PBE0, of the electrons alone, at long wavelengths gives Na2Er(CO3)(PO4) (space group P21/m) an optical anisotropy Δn of 0.047 and a real part of the refractive index of 1.522.
r²SCAN with the coupling to phonons gives hexagonal ScMgIn (space group P6_3/mmc, #194) a Sommerfeld constant from r2SCAN with any spin-orbit coupling correction included of 1.43 mJ/(mol K²).
DFT-r2SCAN predicts that 3C-GeC has a BTE-calculated LTC along the a axis at room temperature using r2SCAN of 286.39 W m-1 K-1, a phonon thermal conductivity along b at room temperature from r²SCAN Boltzmann transport calculations of 286.39 W m-1 K-1, a c-axis phonon thermal conductivity κph at room temperature (Boltzmann transport equation, r²SCAN meta-GGA) of 286.39 W m-1 K-1, a phonon mean free path at 50% cumulative lattice thermal conductivity at room temperature (BTE, r2SCAN) of 435.4 nm, an isotropic average of the lattice thermal conductivity tensor at room temperature without isotopic disorder (phonon Boltzmann equation, r2SCAN meta-GGA) of 1167.51 W m-1 K-1 and a four-phonon scattering fraction for heat-carrying modes at room temperature from the Boltzmann transport equation with r2SCAN of 2.0 %.
AMSET without the carriers' screening of phonons (r²SCAN's bands fitted to HSE06's, with spin-orbit coupling) gives hexagonal AlSe (space group P6_3/mmc, #194) a μe (AMSET, 600 K) of 42 cm²/Vs, an n-type PF_max at 600 K calculated with AMSET of 19.6 μW/(cm K²), an AMSET-predicted Seebeck coefficient α at 600 K for 10¹⁹ cm⁻³ electron doping of -402 uV/K, a peak n-type ZT at 600 K with an assumed lattice thermal conductivity of 0.77, an AMSET-calculated n-type mobility at 600 K along the axis with the second-highest mobility of 43 cm²/Vs and an intrinsic electron–polar-phonon scattering rate at 600 K of 77.7 per ps.
r²SCAN, with independent particles gives Ruddlesden-Popper Sr2CoO4 an optical constant k of the film at 248 nm of 0.61 and a thin-film refractive index (n) at λ = 248 nm of 1.95.
r²SCAN+rVV10 predicts that CuCdAlTe3 (space group Cm) has an elastic shear modulus of 21 GPa and an E of 56 GPa.
In experiments on La4Sb3 (I-43d), the volume is 31.89 Å³/atom (diffraction). r²SCAN+rVV10 gives cubic La4Sb3 (space group I-43d, #220) an atomic volume of 32.3 Å³/atom.
r²SCANh gives monoclinic Dy(OH)2Br (space group P2_1/m, #11) a formation enthalpy of -2.23 eV atom⁻¹.
strained cells' stresses (r²SCAN+rVV10) gives tetragonal LiZnPS4 (space group I-4, #82) a longitudinal modulus used as AMSET input of 58 GPa.
DFT-HSE06 gives orthorhombic SrSmGa3O7 (space group Cmm2, #35) (remark: 4f levels left out) a computed direct band gap of 4.98 eV.
DFT-r2SCAN predicts that the (010) surface of Th5Cu6 (space group Cmmm) has a specific surface energy of 1.11 J m-2.
DFT-r2SCAN gives HfNi12Zn3 (space group P4/mmm) a second-largest principal plasma energy ħω_p as a fraction of the largest of 1, a solar-weighted absorptance of a planar surface of 35 %, a luminous transmittance in daylight (10 nm film) of 22 %, a plasmonic FOM (−Re ε/Im ε) at 633 nm of 0.49, a 633 nm reflectivity of 66 % and a reflectance difference between polarizations at 633 nm of 1 points.
r²SCANh gives monoclinic Mg2CdSe3 (space group Cc, #9) a computed band-gap energy of 3.02 eV.
DFT-r2SCAN predicts that triclinic CuZn3InS5 (space group P1, #1) has a computed band-gap energy of 1.31 eV.
AMSET (on r²SCAN's bands) gives monoclinic Mg4ZnO5 (space group C2/m, #12) a μn (photodiode) of 176.8 cm²/Vs and a hole mobility in the photodiode of 15.9 cm²/Vs.
DFT-r2SCAN predicts that the (20-23) surface plane of hexagonal Ta2Co3Si (space group P6_3/mmc, #194) has a specific surface energy of 2.91 J m-2.
r²SCAN+rVV10 predicts that tetragonal Cu2As (space group P4/nmm, #129) has a net magnetic moment μ of 0.00 μB per atom.
derived from AMSET without the carriers' screening of phonons (r²SCAN's bands fitted to HSE06's, with spin-orbit coupling), and from the phonons' Boltzmann equation (r²SCAN+rVV10) gives Mg2ZnSe2S (space group Cmc21) a ZT_max (p-type, T = 900 K, κph scaled from 300 K) of 0.158.
DFT-r2SCAN gives Al11Se16 (space group P-4m2) a width of the transparency window above the lowest plasmon of 2.10 eV, a spectral width of the hyperbolic region of 0.00 eV, a CIELAB chroma of 6, a color coordinate L* of 52, an a* (redness/greenness) of -1 and a colour coordinate b* of -6.
r²SCAN+rVV10 gives the (401) surface plane of monoclinic Bi3Se4Br (space group C2/m, #12) a specific surface energy of 0.28 J m-2.
an independent-particle absorption spectrum with spin-orbit coupling (r²SCAN, with HSE06's shift) predicts that orthorhombic CdSnAsP (space group I2_12_12_1, #24) (gap: HSE06, wavelength: 589, thickness: 500) has a computed SOC-included offset of the absorption edge above Eg of 0.00 eV, a refractive index at 589 nm including spin-orbit coupling of 4.09 and a birefringence at 589 nm with SOC of 0.084.
DFT-r2SCAN gives Re17Fe12 (space group I-43m) a formation enthalpy of 0.08 eV atom⁻¹.
r²SCAN+rVV10 gives the (120) surface plane of orthorhombic Mg3HgO4 (space group Pmn2_1, #31) a specific surface energy of 1.30 J m-2.
r²SCAN+rVV10 predicts that monoclinic YSb3Se6 (space group P2_1/m, #11) has a K0 of 32 GPa.
r²SCAN+U gives rhombohedral NiGeO3 (space group R-3, #148) (temperature: 300) (remark: without scattering by spins) a largest principal value of the r2SCAN+U BTE lattice thermal conductivity tensor at room temperature of 18.86 W m-1 K-1, a κl,avg (300 K, isotopically pure, BTE, r²SCAN+U) of 18.49 W m-1 K-1, a lattice thermal conductivity along the a axis at room temperature from the Boltzmann transport equation with r2SCAN+U of 18.86 W m-1 K-1, a b-axis κL at room temperature from the phonon BTE with r2SCAN+U of 18.86 W m-1 K-1 and a lattice thermal conductivity along the c axis at room temperature (BTE, r2SCAN+U) of 16.45 W m-1 K-1.
DFT-HSE06 gives monoclinic Ba2YAg5S6 (space group C2/m, #12) a computed band-gap energy of 2.24 eV.
DFT-r2SCAN predicts that LaPd8Cu4 (space group I4/mmm) has an atomic volume of 15.2 Å³/atom.
DFT-r2SCAN gives monoclinic LaNd3Ga4O12 (space group Pm, #6) a largest eigenvalue of κ_lat (r2SCAN, phonon BTE, T = 300 K) of 6.33 W m-1 K-1.
strained cells' levels (r²SCAN, without spin-orbit coupling) predicts that InSbS3 (space group P21/m) has an electron DP constant of 2.9 eV.
Boltzmann equation in r²SCAN+U predicts that triclinic Li4Fe(As3O9)2·4H2O (space group P-1, #2) has a coherence fraction κC/κL at room temperature (r2SCAN+U, BTE) of 47.22 % and a mean phonon Γ/ω (r2SCAN+U, 300 K) of 6.6 %.
DFT-r2SCAN predicts that the (113) surface plane of tetragonal YIr2Ga2 (space group P4/nmm, #129) has a specific surface energy of 1.59 J m-2.
DFT-r2SCAN predicts that the (312) surface plane of tetragonal Zr2Ge (space group I4/mcm, #140) has a specific surface energy of 1.99 J m-2.